Calculated properties

| crystal | symmetry | system | method | remark | result | experiment |
|---|---|---|---|---|---|---|
| EuB6 | Pm-3m | - | rVV10 | - | total magnetic moment per atom 1.0 μB/atom | net moment 1 μB/atom |
| Y3Fe5O12 | Ia-3d | on the r2SCAN+U structure | HSE06 | on the structure from r²SCAN+U | high-frequency dielectric constant ε∞ 4.60 | electronic permittivity 5 (garnet, approximate value) |
| calciotantite (CaTa4O11) | - | - | vdW-DF3-opt2 | - | unit-cell edge length a 6.229 Å; c 12.332 Å | a = 6.213, c = 12.265 Å (diffraction) |
| YbP | Fm-3m | - | r2SCAN+rVV10 | - | atomic volume 22 Å3/atom | volume 21.39 Å³/atom (diffraction) |